Computed values

At the DFT-PBEsol level, wurtzite gallium phosphide (under biaxial strain of -1% in the (10-10) plane) shows an energy relative to the unstrained cell of 2.531 meV/atom and a mean in-plane stress, positive in tension of -1.924 GPa.
According to DFT-PBEsol, ordered CdSe0.2Te0.8 (No. 160) (under biaxial strain of -3.6% in the (0001) plane) (remark: doubtful: the gap is so narrow that the bands may be inverted) has a hole mass (harmonic mean over directions) of 0.096 m_e.
According to PET-OMat-S (machine-learned potential), Ni3SeO6 (No. 146) (remark: not the ground state) has a volume of 10.1 Å³ per atom.
According to WC, ordered Nb0.5Ta0.5Co3 (No. 123) (remark: doubtful: it includes the strain energy of another functional's geometry) has an energy of formation of -0.20 eV per atom.
At the PET-OMat-S (machine-learned potential) level, HfVTiN3 (P3m1) shows a volume of 10.1 Å³ per atom.
At the DFT-PBEsol level, VW2CN2 (P3m1) shows a calculated band gap of 0.00 eV.
According to DFT-PBE, TaOTe (No. 31) (remark: doubtful: it includes the strain energy of another functional's geometry) has an energy of formation of -1.14 eV per atom.
According to HSE06@PBE, sodium bismuth sulfide (NaBiS2) (No. 166) has a calculated smallest direct gap of 2.254 eV. When NaBiS2 (alloy, Fm-3m) is measured, the band gap is 1.4 eV (nanostructure, optical absorption).
According to DFT-PBEsol, InGaPSb (No. 12) (keeping the GaInAsSb lattice) has a mean distance to the nearest neighbour of 2.818 Å and a mean distance from the P site to its 8 nearest neighbours of 2.980 Å.
At the DFT-PBE level, Pt3Cd3Sn2 (Pmm2) (+3% biaxial strain in the (001) plane, other dimensions held) (remark: doubtful) shows a density of states within about 0.2 eV of the Fermi level of 0.386 states/eV per atom.
According to DFT (r2SCAN), Pb2Cs2Cl3Br3 (No. 25) has a lattice constant a of 5.808 Å, a lattice constant b of 8.176 Å, a lattice constant c of 8.266 Å, a density of 4.342 g/cm³ and a mean distance to the nearest neighbour of 3.068 Å.
According to PBE0, CdCs2SeSO6 (No. 166) (R-3m-ordered, unlike-pair fraction 100%) (remark: doubtful: it includes the strain energy of another functional's geometry) has an energy relative to the R3m order of 2.219 meV/atom.
At the PET-OMat-S (machine-learned potential) level, MgVPCl (P4/mmm) shows a shear modulus (Hill average) of 41.44 GPa, a Young's modulus (Hill average) of 103.5 GPa and a highest zone-centre vibration of the computed cell of 307.1 cm⁻¹.
At the SCAN level, the Ag-Au-Pb compound AgAuPb4 (No. 97) shows a calculated band gap of 0.00 eV.
According to DFT-PBEsol, barium calcium hafnium oxide (BaCaHf2O6) (No. 6) (uniaxial ε_[010] = +2.25%, ε⊥ = 0) has a mean distance to the nearest neighbour of 2.157 Å, a shortest distance from Ba to its first shell of neighbours of 2.829 Å and a longest distance from Ba to its first shell of neighbours of 3.092 Å.
According to SevenNet-l3i5 (machine-learned potential), hafnium zirconium titanium nitride (HfZrTi2N4) (No. 47) (under biaxial strain of +1.2% in the (100) plane) has an energy relative to the unstrained cell of 4.685 meV/atom and a mean in-plane stress, positive in tension of 5.627 GPa.